| compound | symmetry | system | functional | remark | calculated energy gap [eV] | experiment |
|---|---|---|---|---|---|---|
| Ag2ZnGaF7 | Imma, orthorhombic | - | DD-RSH-CAM with spin-orbit coupling | - | 6.8 | - |
| NaAg4F5 | I4/mmm, tetragonal | - | HSE06 | - | 1.5 | - |
| Pd7SnP2 | I4/mmm | - | r2SCAN | - | 0.0 | - |
| praseodymium indate perovskite | - | - | DD-RSH-CAM | 4f levels left out | 5.2 | - |
| thenardite-type cadmium orthosilicate | - | - | HSE06 | - | 3.2 | - |
| YNi47Cu16 | I4/mmm, tetragonal | - | r2SCAN | - | 0.0 | - |
| Mg2AsN3 | Cmc2_1, orthorhombic | - | DD-RSH-CAM with spin-orbit coupling | - | 5.0 | - |
| pyrite-type magnesium ditelluride | Pa-3, cubic | start: HSE06 | G0W0 from HSE06 with spin-orbit coupling | - | 2.2 | - |
| Cs2Sr3Cl8 | C2/m, monoclinic | - | HSE06 | - | 6.5 | - |
| LaYO2(O2) | Cm, monoclinic | - | evGW0 | - | 6.6 | - |
| CaBi3O6 | C2/c | - | HSE06 | - | 2.0 | - |
| La2InO2 | I4/mmm, tetragonal | - | HSE06 | - | 0.1 | - |
| LiH5C3O4 | P2_1/c, monoclinic | - | r²SCAN+rVV10 | - | 5.2 | - |
| In7Ga24AlO48 | Cm | - | B3LYP | - | 3.6 | - |
| Pd(BF4)F | P4/n, tetragonal | - | HSE06 | - | 3.3 | - |
| Cu2GeSeS2 | Imm2, orthorhombic | - | HSE06 | - | 0.7 | - |
| Ba2GeSe4 | P21/m | - | G0W0 with spin-orbit coupling | - | 2.9 | - |
| In32O47S | C2 | - | r²SCANh | - | 2.2 | - |
| NaLi6Sn2 | Pnnm, orthorhombic | - | r²SCAN+rVV10 | - | 0.0 | - |
| tin ditelluride (SnTe2) | I4/mcm, tetragonal | - | HSE06 | - | 0.0 | - |
| double perovskite Sr2DyTaO6 | - | - | r2SCAN | 4f levels left out | 4.4 | - |
| MgIn2N2 | P63/mmc | - | HSE06 | - | 1.1 | - |
| Na3CuO2 | Ibam, orthorhombic | - | HSE06 | - | 2.5 | - |
| B2 CoGa | Pm-3m, cubic | - | r2SCAN | - | 0.0 | - |
| Sr2La2O5 | Cmcm, orthorhombic | - | DD-r²SCANH with spin-orbit coupling | - | 5.6 | - |
| ilmenite cadmium titanate | R-3, rhombohedral | - | DD-RSH-CAM with spin-orbit coupling | - | 5.6 | CdTiO3 (R-3): band gap 3.98 eV (film, 125.07 nm, UV-Vis transmission) |
| TlSrCl3 | Pnma, orthorhombic | - | HSE06 | - | 5.2 | - |
| Zn2AlO2N | Cmc2_1, orthorhombic | - | DD-RSH-CAM with spin-orbit coupling | - | 4.4 | - |
| tetragonal barium peroxide | - | - | r2SCAN | - | 2.7 | - |
| TaS5 | P2_1/m, monoclinic | - | rev-vdW-DF2 | - | 0.0 | - |
| Cd8Te7S | F-43m, cubic | - | HSE06 | - | 1.3 | - |
| KBa3Ga5Se10Cl2 | P1 | - | HSE06 | - | 3.4 | - |